DFT results

PET-MAD-S 1.6 (machine-learned potential) predicts that Cs2Pb2Cl3I3 in Pmm2 has a volume of 43.9 Å3/atom.
DFT (PBEsol) gives ZnHgCaO3 in No. 8 (P = 8 GPa) a ρ of 8.003 g/cm3, an average distance from each atom to its closest neighbor of 2.096 Å and an avg. NN distance at the Ca site (4 neighbors) of 2.309 Å.
PBEsol+D3 predicts that rock-salt GaAs in Fm-3m has a volume of 18.4 Å3/atom. In experiments on GaAs (F-43m), the volume is 22.59 Å³/atom (diffraction).
DFT (PBE) gives AuTi2 in No. 139 (P = 1.5 GPa) (remark: doubtful) a DOS within ~0.2 eV of EF of 0.532 states/eV per atom.
r2SCAN meta-GGA gives Sn2CuAgNi4 in No. 6 (remark: doubtful: it includes the strain energy of another functional's geometry) a formation enthalpy of 0.02 eV/atom.
LAK gives Ag2Ta8O21 in C2/m a hole conductivity effective mass (directional harmonic mean) of 3.118 m0.
DFT (PBEsol) gives ZrGeO4 in No. 119 an effective mass of electrons of 0.61 m0.
PET-MAD-S 1.6 (machine-learned potential) gives ordered In0.5Ga1.5NSb in No. 160 a formation enthalpy of 0.11 eV/atom.
r2SCAN meta-GGA predicts that Ga6VNb in No. 12 (remark: doubtful: it includes the strain energy of another functional's geometry) has a formation enthalpy of -0.29 eV/atom.
r2SCAN meta-GGA predicts that Al2Ti5C3 MAX phase (under biaxial strain of -1.5% in the (0001) plane) has a strain along the (0001) plane normal of 0.660 %.
r2SCAN meta-GGA predicts that ordered HgS0.25Te0.75 in No. 25 has a B0 of 43 GPa.
DFT-LDA predicts that Fe4CoPd5 in P4/mmm has a DOS within ~0.2 eV of EF of 0.829 states/eV per atom, a spin polarization P close to the Fermi level of -62.62 % and a highest spin moment of any atom of 2.803 μ_B.
LAK gives InTaScC in No. 164 (P3m1 atomic arrangement with 0% mixed pairs) (remark: doubtful: it includes the strain energy of another functional's geometry) a total energy with respect to the P-6m2-ordered phase of 84.23 meV per atom.
DFT (PBE) predicts that W2Nb in No. 139 ((001) biaxial strain, ε∥ = +1.6%, ε⊥ = 0) (remark: without LO-TO splitting) has a maximum zone-center phonon frequency (no LO-TO splitting) of 236 cm-1.
DFT-LDA predicts that SnO in No. 36 (P = 2 GPa) (remark: doubtful) has an effective mass of electrons of 0.21 m0.
PBE+D3(BJ) predicts that ordered AlTe0.5Se0.5 in No. 160 has a computed lowest direct bandgap of 1.251 eV.
DFT (PBEsol) predicts that WTaB2 in No. 166 has a formation enthalpy of -0.44 eV/atom.
DFT (PBE) predicts that Ta2Sr2O7 in No. 227 has a cell parameter a of 10.74 Å, a ρ of 6.966 g/cm3 and an average distance from each atom to its closest neighbor of 2.096 Å.
DFT (PBE) gives Hf2TaNiSi4 in Pm a ρ of 9.419 g/cm3, an average distance from each atom to its closest neighbor of 2.472 Å, a cell parameter a of 5.106 Å, a lattice parameter b of 3.766 Å, a c lattice constant of 6.596 Å and an angle β between the conventional lattice vectors a and c of 99.78 °.
PBE+U gives Na3CrF7 in Cm a net spin moment of 0.18 μ_B/atom.
PBE+D3(BJ) gives 1T-NbSe2 (under biaxial strain of -1% in the (0001) plane) a DOS within ~0.2 eV of EF of 0.523 states/eV per atom, a ⟨vF⟩ of 5.431 10⁵ m/s, an energy relative to the unstrained structure of 2.378 meV per atom and an average in-plane normal stress (+ tensile, − compressive) of -1.810 GPa.
DFT (PBEsol) predicts that Pt2Mn5Re in No. 38 has a maximum first-shell Pt–neighbour separation r_max of 2.693 Å.
DFT (PBEsol) predicts that Ag in Fm-3m has a stiffness matrix element C44 of 53.59 GPa. As measured, it has a C44 of 45.3 GPa (single crystal, 298 K).
PBE+D3(BJ) gives 4H-SnSe2 a volume of 25.5 Å3/atom. In experiments on SnSe2 (P-3m1), the volume is 25.64 Å³/atom (diffraction).
PBE+D3(BJ) gives HgSnSe2 in No. 8 a Hill shear modulus of 15.17 GPa, a VRH Young's modulus of 38.93 GPa and a Poisson's ratio (Hill) of 0.283.
DFT-LDA predicts that B1 CdO has a B0 of 162 GPa. In the lab, it shows a bulk modulus of 148 GPa (monteponite, isothermal).
GLLB-SC predicts that K3NaS2O8 in P-3m1 (at 5 GPa) has an effective mass of electrons of 0.57 m0.
GLLB-SC gives Ti2PbBaO6 in No. 225 a hole conductivity effective mass (directional harmonic mean) of 0.995 m0.
DFT (PBEsol) gives Nb2CaO6 in No. 136 (under biaxial strain of -3.6% in the (001) plane) a volume of 11.9 Å3/atom. Experimentally, unstrained Nb2CaO6 (Pbcn) has a volume of 12.41 Å³/atom (diffraction).
r2SCAN meta-GGA gives an atomically thin sheet of HfSnS2Se2 an average distance from each atom to its closest neighbor of 2.606 Å, a vertical distance between the top and bottom atoms of 3.210 Å, a cell parameter a of 3.729 Å, a lattice parameter b of 6.475 Å and an avg. NN distance at the Hf site (6 neighbors) of 2.637 Å.
PET-OMat-S (machine-learned potential) predicts that Al4P2AsN in No. 25 (P = 1.5 GPa) has a volume of 18.0 Å3/atom.
PET-OMAD-S (machine-learned potential) predicts that ordered PbSe0.25S0.25Te0.5 in No. 123 has a stiffness matrix element C44 of 9.38 GPa and a Poisson's ratio (Hill) of 0.296.